DFT results

greenockite (cadmium sulfide), applied [0001]–[1-100] shear of +0.75% | Stillinger-Weber (force field) (remark: without LO-TO splitting) | ω<sub>max</sub>(Γ) 384 cm⁻¹; vs lab value: CdS (F-43m): highest zone-centre phonon 246 cm⁻¹ (film, 4.1 nm, 100 K, in situ resonant Raman)
stannite copper cadmium tin selenide | HSE06 | cell volume per atom 24.9 Å³ per atom; vs lab value: volume 24.26 Å³/atom (diffraction)